DFT results

Q: What does PBE give for TaSbV2O10 in Pm?
A: The average distance from the Sb site to its 6 nearest neighbors is 1.990 Å.

Q: What does SCAN give for Zr2N in P4_2/mnm (+3.6% uniaxial strain along [001], other dimensions held)?
A: The theoretical band gap is 0.00 eV.

Q: What does PBEsol give for LuZrTaV in Pmm2?
A: The density is 10.61 g/cm3, the mean nearest-neighbour (NN) spacing is 2.865 Å, the lattice parameter along the a axis is 3.401 Å, the lattice constant b is 4.533 Å, the length of lattice vector c is 5.057 Å and the average distance from the Lu site to its 14 nearest neighbors is 3.166 Å.

Task: estimate the LDA result for Co5Pd2 in C2/m (+3% biaxial strain in the (100) plane).
Answer: net spin moment 1.30 μ_B/atom

Task: estimate the GFN1-xTB (tight binding) result for ZrTi5N6 in C2/m.
Answer: Voigt–Reuss–Hill shear modulus 116.2 GPa, Young's modulus E in the Hill approximation 298.9 GPa, Poisson's ratio νH in the Hill approximation 0.286, longitudinal wave velocity of the polycrystalline aggregate 7.912 km s⁻¹, speed of sound (shear waves, polycrystal) 4.330 km s⁻¹ and elastic-constant Debye temperature TD 684.6 K

Task: estimate the PBEsol result for ordered Hf0.5Zr0.25Ti0.25O2 in Pm (+1.5% biaxial strain in the (010) plane).
Answer: ΔE vs. the undeformed cell 5.054 meV atom⁻¹ and mean biaxial stress (tension positive) 5.116 GPa

Task: estimate the SevenNet-l3i5 (machine-learned potential) result for HfGe2SiO8 in Pmmm.
Answer: frequency of the lowest Γ-point optical mode (negative values denote imaginary frequencies) 83.17 1/cm

Task: estimate the PBE result for a two-dimensional crystal of CuGaBr4.
Answer: CBM effective mass 1.11 m0

Task: estimate the PBE+D3(BJ) result for MoSTe in R3m (-1.2% biaxial strain in the (0001) plane).
Answer: theoretical minimum direct band gap 1.180 eV

Task: estimate the PBE result for ordered Ga0.4Al0.6Sb in I-4m2.
Answer: mean atomic volume 30.2 Å³/atom

Task: estimate the PBEsol result for Ga6PN5 in P31m (+1.5% biaxial strain in the (0001) plane, other dimensions held) (remark: doubtful).
Answer: static dielectric constant ε0 12.6

Task: estimate the rSCAN result for B2NP in P-6m2 (at 4.5 GPa).
Answer: directionally averaged hole effective mass (harmonic mean) 0.111 m0

Q: What does rev-vdW-DF2 give for ordered GeS0.5Se0.5 in Pmn2_1 (-1.6% biaxial strain in the (010) plane)?
A: The mean atomic volume is 21.7 Å³/atom.

Task: estimate the BLYP result for AuOH in Fddd.
Answer: mean atomic volume 12.1 Å³/atom

When unstrained SiC (4H, P63mc) is measured, the density is 3.235 g/cm³. When unstrained SiC (P3m1) is measured, a = 3.08, c = 35.277 Å (diffraction).
Task: estimate the PBE result for 14H-carborundum in P3m1 (+0.75% biaxial strain in the (10-10) plane).
Answer: length of lattice vector c 35.69 Å, density 3.132 g/cm3, mean nearest-neighbour (NN) spacing 1.898 Å, d_min(C–first shell) 1.897 Å, largest C–ligand distance in the first coordination shell 1.916 Å and εzz (z normal to the (10-10) plane) -0.235 %

Q: What does RPBE give for HfZr2N3 in P-3m1 (-1% biaxial strain in the (0001) plane)?
A: The theoretical band gap is 0.00 eV.

Q: What does PET-OMAD-S (machine-learned potential) give for ordered Hg0.5Zn0.5S in Cm?
A: The Voigt–Reuss–Hill shear modulus is 22.42 GPa and the Young's modulus E in the Hill approximation is 60.40 GPa.

Q: What does GFN1-xTB (tight binding) give for PbSi3C4 in Amm2 (remark: without LO-TO splitting)?
A: The ω_max(Γ) is 812 1/cm.

Task: estimate the PET-OMAD-S (machine-learned potential) result for Mg6SSe5 in Cm.
Answer: bulk modulus K 48 GPa

Task: estimate the PBE result for BaPbSr2Hf4O12 in I4/mmm (-0.5% biaxial strain in the (001) plane).
Answer: mean atomic volume 14.2 Å³/atom

Task: estimate the rev-vdW-DF2 result for PdNi5Sn2 in Pmm2.
Answer: mean atomic volume 13.8 Å³/atom

Q: What does PBE give for InBPSb in Pmm2 (remark: without LO-TO splitting)?
A: The ω_max(Γ) is 755 1/cm.

Task: estimate the PBEsol result for FeCoSn2 in P6/mmm (+1.2% biaxial strain in the (0001) plane).
Answer: average DOS within approximately ±0.4 eV of the Fermi level 0.884 states/eV per atom, near-EF spin polarization -11.79 % and maximum site-projected spin moment 2.039 μ_B

Q: What does PBEsol give for SrAg2ZrSn2 in R3m?
A: The mean atomic volume is 24.9 Å³/atom.

Q: What does PBE+U give for ordered ZnSe0.5Te0.5 in P-4m2?
A: The mean atomic volume is 26.6 Å³/atom.

Q: What does PBE give for hcp yttrium in P6_3/mmc (+2.4% biaxial strain in the (0001) plane, other dimensions held)?
A: The average DOS within approximately ±0.2 eV of the Fermi level is 1.985 states/eV per atom, the average Fermi velocity is 2.638 10⁵ m/s, the ΔE vs. the undeformed cell is 11.06 meV atom⁻¹ and the mean biaxial stress (tension positive) is 2.211 GPa.

Task: estimate the PBE result for ordered Hf0.25Zr0.5Ti0.25O2 in P-4m2 (remark: doubtful: it includes the strain energy of another functional's geometry).
Answer: formation energy per atom -3.28 eV atom⁻¹

Q: What does PW91+SOC give for TiPt in R-3m?
A: The average DOS within approximately ±0.2 eV of the Fermi level is 1.357 states/eV per atom and the average Fermi velocity is 3.135 10⁵ m/s.

Task: estimate the PBEsol+SOC result for bcc elemental magnesium.
Answer: average DOS within approximately ±0.2 eV of the Fermi level 0.424 states/eV per atom, C11 36.73 GPa, C12 37.73 GPa and C44 32.29 GPa

Q: What does PBEsol give for ordered Sn0.375Ge0.625 in P-43m?
A: The mean atomic volume is 27.1 Å³/atom.

As measured, Ga0.5Al1.5O3 (alloy, R-3c) has a band gap of 7.88 eV (film, XPS energy-loss onset).
Task: estimate the GW (G0W0@PBE) result for ordered Ga0.5Al1.5O3 in R-3 (+2% biaxial strain in the (0001) plane).
Answer: theoretical minimum direct band gap 6.398 eV

Task: estimate the GLLB-SC result for Li2ZnSnSe4 in I-4 (+2% biaxial strain in the (001) plane).
Answer: CBM effective mass 0.32 m0